Calculated properties

rhombohedral Be2 N1 (R-3m, no. 166) | r2SCAN+D3 | magnetic moment 0.00 μB/atom
NH4AlGeO4 (Cc) | DFT (r2SCAN) | electrons' distance to the next band at their edge 2.04 eV | holes' least distance to the next band, among the states near their edge 0.13 eV | hole mass in the lightest direction 1.87 mₑ | hole mass in the heaviest direction 13.84 mₑ | distance from the holes' edge to the other spin's 0.00 eV | holes' distance to the next band at their edge 0.22 eV
trigonal Al1 Sn1 Sr1 (P3m1, no. 156) | DFT (LDA) | calculated band gap 0.00 eV
PdPtAl4 (P4/mmm) | DFT (r2SCAN) | shear modulus 41 GPa | Young's modulus 112 GPa
monoclinic Na1 S4 Sn1 Y1 (P2/c, no. 13) | HSEsol | calculated least direct gap 2.68 eV | calculated band gap with spin-orbit coupling 2.53 eV | density 3.47 g/cm³ | energy above competing phases 42 meV/atom
rhombohedral Al1 Mo1 O3 (R3m, no. 160), temperature: 300, grain: 20 | Boltzmann equation in PET-OMat, on a structure that the potential relaxed and DFT didn't | share of the lattice thermal conductivity that is tunnelling between modes at 300 K by the Boltzmann equation in a learned potential 0.41 % | share of the heat-carrying phonons' scattering that is by four-phonon collisions at 300 K by the Boltzmann equation in a learned potential 2.0 % | free path beyond which half of the heat is carried at 300 K by the Boltzmann equation in a learned potential 97.0 nm | lattice thermal conductivity along a at 300 K by the Boltzmann equation in a learned potential 61.36 W/(m K) | lattice thermal conductivity along b at 300 K by the Boltzmann equation in a learned potential 61.36 W/(m K) | lattice thermal conductivity along c at 300 K by the Boltzmann equation in a learned potential 37.36 W/(m K)
monoclinic B4 Fe1 W4 (C2/m, no. 12) | DFT-PBEsol | magnetic moment 0.00 μB/atom
tetragonal CeCmO4 (P4/nmm, no. 129) | DFT (r2SCAN) | density 9.38 g/cm³ | energy above competing phases 6 meV/atom | cohesive energy 6.55 eV/atom | states at Fermi level 0.26 per eV per atom
KNa5(O2)3 (Amm2) | DFT (r2SCAN) | volume 13.1 Å³/atom
rhombohedral Al1 F6 Y1 (10-11) (R-3, no. 148) | DFT (r2SCAN) | surface energy 0.97 J/m2
cubic Nb1 O6 Tl1 W1 (F-43m, no. 216) | r2SCAN+U | formation energy -2.21 eV/atom
Ta2Pb2CS2 (R-3m) | vdW-DF3-opt2 | density 10.23 g/cm³ | energy above competing phases 64 meV/atom | states at Fermi level 0.41 per eV per atom
orthorhombic Ag1 Au1 Pd1 (511) (Cmmm, no. 65) | DFT (r2SCAN) | surface energy 1.26 J/m2
orthorhombic H3 Nb1 Ni1 (Cmcm, no. 63) | DFT (r2SCAN) | formation energy -0.19 eV/atom
cubic Th3P4-type titanium(IV) nitride, carriers: electrons | PBEsol, with HSE06's band energies | electron mobility from full matrix elements, along the best axis 420 cm²/(V s) | weighted electron mobility, the mobility times the density-of-states mass to the power 3/2 250 cm²/(V s) | momentum relaxation time of electrons 110 fs | size of the Seebeck coefficient with 10¹⁸ electrons per cm³, by that model 390 μV/K | acoustic phonons' share of the electrons' resistance, to the nearest 5% 10 % | electrons' density-of-states mass on HSE06's bands 0.70 mₑ
triclinic Cu1 F3 Li6 O6 V2 (P-1, no. 2) | r2SCAN+U (remark: the magnetic order is undecided) | largest atomic moment 1.13 μB | magnetisation 0.15 T
monoclinic Ba1 La3 Lu1 O13 Si3 (P2_1, no. 4), temperature: 300 | hybrid DFT (HSE06) | lattice thermal conductivity along c at 300 K by the Boltzmann equation in HSE06 1.34 W/(m K)
Hf2Ti2N5 (Cmcm) | DFT (r2SCAN) | bulk modulus 251 GPa
RbBiSb (C2/m) | DFT (r2SCAN) | volume 43.4 Å³/atom
trigonal As1 Br1 I6 Mg2 (P-3, no. 147) | an independent-particle absorption spectrum (r2SCAN, shifted to HSE06's gap) | calculated height of the onset of absorption above the band gap 0.09 eV | birefringence at 589 nm 0.160 | refractive index at 589 nm 2.02
ZnIn2SnAs4 (I-42m) | hybrid DFT (HSE06) | calculated band gap 0.38 eV
BaGeSe2 (P1) | r2SCAN+rVV10 | calculated least direct gap 1.81 eV
cubic Ir2 Mg1 Sc1 (Fm-3m, no. 225) | DFT (r2SCAN) | magnetic moment 0.00 μB/atom
Cu3Zn (Pm-3m), (111) surface | DFT (r2SCAN) | surface energy 1.42 J/m2
trigonal Sc2 Se3 Y1 (P-3m1, no. 164) | DFT-PBEsol | logarithmic mean energy of the phonons that couple 11.9 meV | London penetration depth without defects 48 nm | coherence length without defects 79 nm | spread of the superconducting gap over the Fermi surface 64 % | product of λ and the phonons' mean square energy 181 meV²
Tl3IO6 (R3) | hybrid DFT (HSE06) | calculated band gap 2.80 eV
NaLiMo2O2Br2F8 (P-1), (-111) surface | r2SCAN+rVV10 (remark: perhaps lowered by a distortion) | surface energy 0.14 J/m2
tetragonal O6 Pt1 Te1 Zn1 (P4_2nm, no. 102) | hybrid DFT (HSE06) | formation energy -0.92 eV/atom
Fe7Ga3As (P63/mmc) | DFT (r2SCAN) | magnetic moment 1.64 μB/atom
orthorhombic vanadium disilicide (Fddd, no. 70) | DFT-PBEsol | shear modulus 141 GPa | Young's modulus 337 GPa [observed: VSi2 (P6222): shear modulus 147.9 GPa (single crystal, Hill average of measured single-crystal elastic constants), Young's modulus 331 GPa]
CaHf(BO3)2 (R-3), (10-14) surface | DFT (r2SCAN) | surface energy 0.98 J/m2
monoclinic dibarium trisilicate (100) (P2_1, no. 4) | DFT (r2SCAN) | surface energy 0.81 J/m2